| Crystal | Symmetry | measured | Theory | Result |
|---|---|---|---|---|
| cubic calcium fluoride | - | longitudinal speed of sound = 6.696 km/s (273.1 K, Hill average of single-crystal constants), transverse speed of sound = 3.64 km/s (isotropic average), Debye temperature = 474 K (representative value) | BLYP | longitudinal speed of sound 6.42 km/s; transverse speed of sound 3.50 km/s; Debye temperature 474 K |
| δ-MoN | P63mc | - | LAK | net magnetic moment 0.0 μB/atom |
| AlTa₄C₃ MAX phase | - | bulk modulus = 261 GPa (powder, anvil cell compression) | vdW-DF2 | bulk modulus 213 GPa |
| Mo2S3 | P21/m | - | hybrid DFT (HSE06) | net magnetic moment 0.1 μB/atom |